{"compound": "cubic TiSrO3", "method": "GGA-PBE", "remark": "without LO-TO splitting", "highest Γ-point phonon frequency [1/cm]": 513, "lab value": "highest zone-centre phonon = 546 cm⁻¹ (cubic perovskite, earlier experimental reports)"}
{"compound": "zinc-blende SiGe", "method": "rev-vdW-DF2", "volume [Å^3/atom]": 22.0}
{"compound": "Zn3CdS2Se2", "space_group": "P3m1", "method": "HSE06@PBE", "calculated band gap [eV]": 1.59}
{"compound": "Li2TaNbO6", "space_group": "R-3", "system": "-2% biaxial strain in the (10-10) plane", "method": "MACE-MPA-0 (machine-learned potential)", "volume [Å^3/atom]": 10.7}
{"compound": "Sc2BiFeO6", "space_group": "Cm", "system": "+2% biaxial strain in the (001) plane", "method": "GGA-PBEsol", "lattice parameter a [angstrom]": 8.578, "cell parameter along the b axis [angstrom]": 6.121, "c [angstrom]": 6.662, "density ρ [g cm⁻³]": 4.280, "avg. NN distance rNN [angstrom]": 1.944, "d_min(Sc–first shell) [angstrom]": 1.957}
{"compound": "ZrTa3Nb4N8", "space_group": "P3m1", "system": "+1% biaxial strain in the (0001) plane, other dimensions held", "method": "r2SCAN meta-GGA", "calculated band gap [eV]": 0.00}
{"compound": "tetragonal SrZrO3", "space_group": "I4/mcm", "system": "-1% uniaxial strain along [110]", "method": "GGA-PBE", "E(ε) − E(0) [meV/atom]": 1.036, "uniaxial normal stress (compression negative) [GPa]": -2.363}
{"compound": "Fe-Sn compound Fe3Sn", "space_group": "Fm-3m", "method": "PET-OMat-S (machine-learned potential)", "bulk modulus K [GPa]": 99}
{"compound": "Ag-Cu-Sn compound AgCu2Sn", "space_group": "Pmn21", "system": "+1% biaxial strain in (001), no Poisson relaxation", "method": "GGA-PBEsol", "avg. NN distance rNN [angstrom]": 2.718, "d_min(Cu–first shell) [angstrom]": 2.693, "first-shell Cu bond distance (max.) [angstrom]": 3.105}
{"compound": "Ga2AlAs3 (gallium aluminum arsenide)", "space_group": "Imm2", "system": "biaxially strained by +1.6% in the (001) plane", "method": "GGA-PBEsol", "volume [Å^3/atom]": 23.4}
{"compound": "rutile-type WO2", "system": "biaxially strained by -1.5% in the (001) plane", "method": "GGA-PBEsol", "density of states within about 0.2 eV of the Fermi energy [states/eV per atom]": 0.264}
{"compound": "GaBAsSb", "space_group": "R3m", "system": "external pressure of 1 GPa", "method": "GGA-PBEsol", "volume [Å^3/atom]": 19.1}
{"compound": "AuAgIn6", "space_group": "R-3m", "method": "GGA-PBE", "volume [Å^3/atom]": 25.1}
{"compound": "Bi2S3 (bismuth sulfide)", "system": "two-dimensional (2D) nanosheet", "method": "WC", "IP [eV]": 6.65}
{"compound": "Ge3Pb2C3", "space_group": "P3m1", "method": "r2SCAN meta-GGA", "density of states within about 0.2 eV of the Fermi energy [states/eV per atom]": 0.187}
{"compound": "Cu2CdSnO4 (copper cadmium tin oxide)", "space_group": "P-3m1", "method": "MACE-MPA-0 (machine-learned potential)", "lowest ω_opt(Γ) (< 0 if imaginary) [1/cm]": 31.23}
{"compound": "MgCdSn2O6 (magnesium cadmium tin oxide)", "space_group": "R3", "system": "biaxially strained by +1% in the (0001) plane", "method": "GGA-PBE", "reciprocal of the direction-averaged inverse hole effective mass [mₑ]": 2.259}
{"compound": "NiPdGeSi", "space_group": "Pm", "system": "external pressure of 6 GPa", "method": "DFT-LDA", "density of states within about 0.4 eV of the Fermi energy [states/eV per atom]": 0.278}
{"compound": "Zr3VC4", "space_group": "Pm-3m", "method": "GGA-PBEsol", "volume [Å^3/atom]": 11.8}
{"compound": "Be2KBO3F2", "space_group": "R32", "method": "PBE+D3(BJ)", "CBM effective mass [mₑ]": 0.64}
{"compound": "akimotoite (MgSiO3)", "space_group": "R-3", "system": "+3% biaxial strain in the (0001) plane", "method": "PW91", "volume [Å^3/atom]": 9.6, "lab value": "unstrained MgSiO3 (R-3): volume = 8.75 Å³/atom (diffraction)"}
{"compound": "Ba2ZrPbO6 (barium zirconium lead oxide)", "space_group": "P4/mmm", "system": "same cell size and shape as Ba2ZrTiO6", "method": "GGA-PBE", "remark": "doubtful", "reciprocal of the direction-averaged inverse hole effective mass [mₑ]": 0.567}
{"compound": "LiVNbO4 (lithium vanadium niobium oxide)", "space_group": "P4322", "method": "PBE+U", "magnetic moment [μB/atom]": 0.00}
{"compound": "TlGaSe2 (thallium gallium selenide)", "space_group": "I222", "system": "under uniaxial strain of +1% in the [010] direction", "method": "GGA-PBE", "calculated band gap [eV]": 0.34, "lab value": "unstrained TlGaSe2 (monoclinic, C2/c): band gap = 1.95 eV (indirect)"}
{"compound": "pyrochlore Sb2Mn2O7", "method": "GGA-PBEsol", "remark": "not the ground state", "formation energy from the elements [eV/atom]": -1.46}
{"compound": "MoWSe2Te2", "space_group": "P-6m2", "method": "DFT-LDA", "remark": "doubtful", "reciprocal of the direction-averaged inverse hole effective mass [mₑ]": 0.597}
{"compound": "GaAlAsSb", "space_group": "R3m", "system": "+2% uniaxial strain along [0001], other dimensions held", "method": "GGA-PBEsol", "remark": "without LO-TO splitting", "highest Γ-point phonon frequency [1/cm]": 317}
{"compound": "CSi7", "space_group": "P3m1", "system": "at 1.5 GPa", "method": "GFN1-xTB (tight binding)", "volume [Å^3/atom]": 19.0}
{"compound": "K2AgSbCl6", "space_group": "Fm-3m", "system": "at 4 GPa", "method": "GGA-PBEsol", "remark": "without LO-TO splitting", "highest Γ-point phonon frequency [1/cm]": 335}
{"compound": "ZnTe", "space_group": "F-43m", "method": "PW91", "calculated band gap [eV]": 1.03, "lab value": "band gap = 2.2 eV (approximate)"}
{"compound": "CuAu-ordered Ga2SbAs", "space_group": "P-4m2", "system": "-0.8% biaxial strain in the (110) plane", "method": "GGA-PBE", "εzz (z normal to the (110) plane) [%]": 0.724}
{"compound": "Ag3Cd3AsP2", "space_group": "P-6", "method": "GGA-PBEsol", "formation energy from the elements [eV/atom]": 0.11}